Computed values

Compound & Symmetry & Case & Functional & Volume [Å³/atom] & experimental value \\
\hline
Al2Ga2AsSb3 & C2 & - & DFT (PBEsol) & 27 & - \\
AlZnY & P63/mmc & - & DFT (r2SCAN) & 21 & - \\
Zn3Pt2Ga4 & C2/m & - & PET-OMat-S (machine-learned potential) & 17 & - \\
Al3In4Sb7 & R3m & R3m chemical order, 29% hetero-pairs & PET-OMat-S (machine-learned potential) & 34 & - \\
ErPdBi & F-43m & - & DFT (r2SCAN) & 25 & - \\
hexagonal ZrO & - & - & DFT (r2SCAN) & 13 & ZrO (Fm-3m): volume 12.33 Å³/atom (diffraction) \\
PtSn2VS8 & P-3m1 & antiferromagnetic order between adjacent (0001) planes & r²SCAN+rVV10 & 21 & - \\
SiNH6F & R3m & external pressure of 0.5 GPa & HSE06+D3 & 10 & - \\